Simulation summary

ordered Cd0.5Hg0.5Cl2 in C2/m
functional: PBEsol0
calculated band gap: 3.92 eV

Ge1 Sc2 Te4 in Cmme
functional: PBE0
calculated band gap: 1.13 eV

Al2 Ga1 In1 O6 in Cm, +1.5% equibiaxial strain in (010)
functional: PBE0@PBE
calculated band gap: 5.05 eV

Cd4 S3 Se3 Zn2 in P3m1
functional: HSE06@PBE
calculated band gap: 1.41 eV

Al2S3 in R-3c
functional: HSE06@PBE
calculated band gap: 3.35 eV
measured: Al2S3 (wurtzite): band gap 4.1 eV (298 K)

cubic perovskite CaTiO3
functional: vdW-DF-cx
calculated band gap: 1.85 eV
measured: CaTiO3 (orthorhombic perovskite, Pnma): band gap 3.5 eV

RhGe in Pnma, +1.6% uniaxial strain along [100]
functional: r2SCAN meta-GGA
calculated band gap: 0.00 eV
measured: unstrained RhGe (Pnma): band gap 0 eV (a metal, no gap)

scheelite LuNbO4 in I41/a, at 5 GPa
functional: rev-vdW-DF2
calculated band gap: 3.69 eV

O3 Y2 in P2_1/m
functional: PBE0@PBE
calculated band gap: 5.29 eV
measured: O3 Y2 (cubic, Ia-3): band gap 5.6 eV

RuCoPdSi6 in Imm2
functional: r2SCAN meta-GGA
calculated band gap: 0.00 eV

CdI2-type HfSe2, [11-20], [0001] shear strain component = +2.4%
functional: rev-vdW-DF2
calculated band gap: 0.43 eV
measured: unstrained HfSe2 (P-3m1): band gap 1.31 eV (20 K, transmittance and thermoreflectance)

Ru2 Ta1 Ti1 in P4/mmm, +2% equibiaxial strain in (110)
functional: GGA-PBEsol
calculated band gap: 0.00 eV

ordered Ga0.5Al0.5Sb in P-4m2, external pressure of 2 GPa
functional: WC
calculated band gap: 0.37 eV

O4 Sn3 Zn1 in Pmm2, Pmm2 configuration, 45% heteroatomic pairs
functional: B3LYP
calculated band gap: 1.74 eV

P4S5 in P21/m
functional: PBE0@PBE
calculated band gap: 3.89 eV

ordered Mg0.25Cd0.75Te in P3m1, uniaxial [11-20] strain of +2%
functional: HSE06@PBE
calculated band gap: 1.56 eV